Computed values

1. MoCdF6 (R-3): LDA+SOC largest spin moment on one atom 1.650 μB, largest orbital moment on one atom, in size 0.297 μB
2. Zr2HfBa3As6 (C2/m): HISS density of states within about 0.4 eV of the Fermi level 0.083 states/eV per atom
3. C10H18Br2N4S2Sn (P-1), +2.4% [010] uniaxial strain, lateral dimensions fixed: optB88-vdW (remark: doubtful: the cells may differ in a second way, such as a distortion that only some of them made, so their differences needn't come from the stated change) calculated band gap 3.5 eV
4. VPd2LiO4 (P4/nmm): DFT (r2SCAN) net magnetic moment 0.2 μB/atom
5. Sc4Sb2Se9 (Cm): PET-OMAD-S+D3(BJ) (machine-learned potential) volume 23 Å³/atom
6. GaPdZrLi (P-43m), keeping the LiZrPdAl lattice: hybrid DFT (HSE06) density of states within about 0.4 eV of the Fermi level 0.190 states/eV per atom
7. Si3GeSn2 (P3m1): DFT (r2SCAN) density of states within about 0.4 eV of the Fermi level 0.149 states/eV per atom
8. Pt3RuZr2Si4 (P-4m2): DFT (PBEsol) formation energy -1.0 eV/atom
9. Cd2Pb3Se5 (R-3m), under uniaxial strain of +2% in the [11-20] direction: DFT (r2SCAN) hole mass (harmonic mean over directions) 0.288 m_e, energy relative to the unstrained cell 1.820 meV/atom, uniaxial stress, positive in tension 1.140 GPa
10. BiFe2SbO8 (Immm): PBEsol+U density of states within about 0.4 eV of the Fermi level 0.261 states/eV per atom, largest spin moment on one atom 4.164 μB
11. GaRhLi2 (F-43m), +2.4% biaxial strain parallel to (001): MACE-MPA-0 (machine-learned potential) volume 14 Å³/atom; vs experiment: unstrained GaRhLi2 (F-43m): volume = 13.72 Å³/atom (diffraction)
12. NiCo5Mo2 (Amm2): SevenNet-l3i5 (machine-learned potential) formation energy -0.1 eV/atom